First-principles data

WC predicts that simple cubic elemental tin has a cell volume per atom of 28.4 Å^3/atom. Experiment gives Sn (I41/amd) a volume of 27.06 Å³/atom (298 K, diffraction).